Compound, Space group, Method, Remark, Result, experiment
Nb2BS, P63/mmc, HSE06, -, K_HSE06 203 GPa; G_HSE06 135 GPa; HSE06 Young's modulus 331 GPa, -
NaSrAs3O9, P-1, HSE06, -, K_HSE06 40 GPa; G_HSE06 22 GPa; HSE06 Young's modulus 56 GPa, -
CaZn2N2, P-3m1, HSE06, -, K_HSE06 132.3 GPa; G_HSE06 91 GPa; HSE06 Young's modulus 222 GPa, -
SrCd2As2, P-3m1, HSE06, -, K_HSE06 51.6 GPa; G_HSE06 32 GPa; HSE06 Young's modulus 81 GPa, -
Zn2Si2AsP3, C2, HSE06, -, K_HSE06 88 GPa; G_HSE06 55 GPa; HSE06 Young's modulus 136.3 GPa, -
RbAsO2, Pbcm, HSE06, relaxed again to a volume 9% larger than its try's, K_HSE06 17 GPa; G_HSE06 10 GPa; HSE06 Young's modulus 25 GPa, -
CaCuSF, P4/nmm, HSE06, -, K_HSE06 76.6 GPa; G_HSE06 38 GPa; HSE06 Young's modulus 99 GPa, -
lithium indium ditelluride (LiInTe2), I-42d, HSE06+D3, -, K_HSE06 32 GPa; G_HSE06 12 GPa; HSE06 Young's modulus 33 GPa; average elastic wave velocity v_m 1.747 km/s; modulus of rigidity for the most compliant shear plane and direction 7.4 GPa, -
CaLaCr2O6, Pmn21, HSE06, -, K_HSE06 197 GPa; G_HSE06 84 GPa; HSE06 Young's modulus 221 GPa, -
La2SnS5, Pbam, HSE06, -, K_HSE06 78 GPa; G_HSE06 38 GPa; HSE06 Young's modulus 97 GPa, -
cubic perovskite potassium zinc trifluoride, -, HSE06, -, K_HSE06 77.5 GPa; G_HSE06 37 GPa; HSE06 Young's modulus 97 GPa, "bulk modulus = 79.97 GPa (cubic perovskite, 295 K, adiabatic, from single-crystal elastic constants, ultrasonic pulse), shear modulus = 39.2 GPa (Voigt average of measured elastic constants)"
Mg2PN3, Cmc21, HSE06, -, K_HSE06 164.2 GPa; G_HSE06 95 GPa; HSE06 Young's modulus 239 GPa, -
KLiTe, P4/nmm, HSE06, -, K_HSE06 20.4 GPa; G_HSE06 13 GPa; HSE06 Young's modulus 31 GPa, -
Hg2CdS3, Cc, HSE06, -, K_HSE06 59.3 GPa; G_HSE06 18 GPa; HSE06 Young's modulus 50 GPa, -
ZnBe2Te3, Cc, HSE06+D3, -, K_HSE06 63 GPa; G_HSE06 38 GPa; HSE06 Young's modulus 94 GPa; bulk-to-shear modulus ratio 1.66; modulus of rigidity for the most compliant shear plane and direction 25.8 GPa, -
LiLa2SbO6, P21/c, HSE06, -, K_HSE06 97.4 GPa; G_HSE06 56 GPa; HSE06 Young's modulus 141 GPa, -